Computed values

* CuPt-ordered Ga0.5Al0.5As: derived from a search for surface states (r²SCAN+rVV10) (remark: may differ on a face or cut of like energy) semi-local surface gap normalised to the bulk value, E_g,surf/E_g,bulk 87 %
* tetragonal CaAg5In in I-4m2: the RPA on formation and cohesion (on r²SCAN's orbitals) (remark: from fcc In) RPA formation energy -0.17 eV atom⁻¹
* monoclinic Ca8Y7Bi8ZrSe32 in C2/m: r²SCAN compression modulus 43 GPa
* orthorhombic SrCuN in Pnma: r²SCAN ΔE_f -0.55 eV atom⁻¹
* pyrite-type IrO2(210) surface: r²SCAN surface energy per unit area 2.21 J/m²
* tetragonal Sc4Ni3Ru(104) surface in P4/mmm, spin polarization neglected: r²SCAN work function φ 3.78 eV
* cubic CaPd3O4 in Pm-3n: r²SCAN density ρ 7.35 g/cm^3, decomposition energy ΔE_d (compound minus competing phases) -103 meV/atom, cohesion energy 4.56 eV atom⁻¹, Fermi-level density of states 0.13 per eV per atom
* K2PdF4 in C2/m: r²SCAN+rVV10 cell volume per atom 16.6 Å³/atom
* tetragonal Zr2N(211) surface in P42/mnm: r²SCAN work function φ 3.15 eV
* Ga2SiSe in I-42d, (100) surface: r²SCAN surface energy per unit area 0.78 J/m²
* orthorhombic AgPS in Pnma, interstitial chlorine (Cl_i): the study of a defect (r²SCAN, against HSE06's band edges) E_form (mid-gap Fermi level, growth conditions favoring the defect) 2.09 eV, energy to form the interstitial from its elemental reservoir at a mid-gap Fermi level 0.73 eV
* monoclinic Y8RuSi7O28 in Cm: r²SCAN0 cell volume per atom 13.1 Å³/atom
* orthorhombic Au2(SeO3)2(SeO4) in Cmc21: r²SCAN+rVV10 magnetization M 0.00 Bohr magnetons per atom
* monoclinic Ag2SiF6 in C2/m: G0W0 from r²SCAN calculated E_g (G0W0) 6.16 eV
* tetragonal MgCdSn2P4(110) surface in I-4: r²SCAN+rVV10 surface energy per unit area 0.87 J/m²
* B33 ZrNi in Cmcm: r²SCAN ΔE_f -0.46 eV atom⁻¹; vs experiment: formation enthalpy -97.1 kJ/mol (powder, calorimetry)